- tetragonal La$_4$AuAl (P4/mmm): DFT-r2SCAN DOS within ~0.4 eV of E$_F$ 1.081 states/eV per atom
- monoclinic BaNbP$_2$O$_8$ (C2/m), uniaxial [100] strain of +1.5%: MACE-MPA-0 (machine-learned potential) lowest zone-center optical phonon frequency (negative if imaginary) 11.92 cm^-1
- rhombohedral ZnAlAsS (R3m), (0001) in-plane biaxial strain of -1.2%: DFT-PBEsol calculated E$_g$ 1.15 eV
- orthorhombic P$_2$Te$_5$ (Fdd2): HISS calculated smallest valence-to-conduction band gap at the same k-point 1.547 eV
- trigonal SrGeSeO$_6$ (P312): DFT-PBEsol enthalpy of formation -1.70 eV atom⁻¹
- orthorhombic GaAl$_2$P$_2$Sb (Imm2): GW (G0W0 from r²SCAN) calculated E$_g$ 1.68 eV
- orthorhombic BaSr$_2$CdTe$_4$ (Cmmm): LC-ωPBE calculated smallest valence-to-conduction band gap at the same k-point 6.238 eV
- SrCaZn2Cl8 (I-4), +5.4% shear strain between [001] and [110]: DFT-PBEsol calculated smallest valence-to-conduction band gap at the same k-point 4.364 eV
- cubic Hf$_3$TiRh$_4$Sb$_4$ (P$\bar{4}$3m): PET-OMat-S (machine-learned potential) enthalpy of formation -0.89 eV atom⁻¹
- cubic Mg$_2$Sc$_6$N (Fm$\bar{3}$m): HISS K$_0$ 66 GPa
- rhombohedral SrAg$_2$Al (R$\bar{3}$m): PET-MAD-S 1.6 (machine-learned potential) mean atomic volume 24.7 Å³/atom
- SnSiO4 (Cmmm): evGW@r²SCAN calculated E$_g$ 5.39 eV
- rhombohedral graphite (C), under 2 GPa: vdW-DF-cx mean atomic volume 8.2 Å³/atom [expt.: C (R-3m) at ambient pressure: volume 8.74 Å³/atom (diffraction)]
- tetragonal ZnSe (I4/m): DFT-PBEsol mean atomic volume 26.6 Å³/atom [expt.: ZnSe (F-43m): volume 22.55 Å³/atom (diffraction)]
- orthorhombic TaTi$_3$Si$_2$Ge$_2$ (Pmmm): DFT-PBEsol Debye temperature from elastic constants 377.4 K
- trigonal B$_3$P$_2$Sb (P3m1), (0001) in-plane biaxial strain of -0.75%: DFT-PBEsol mean atomic volume 13.4 Å³/atom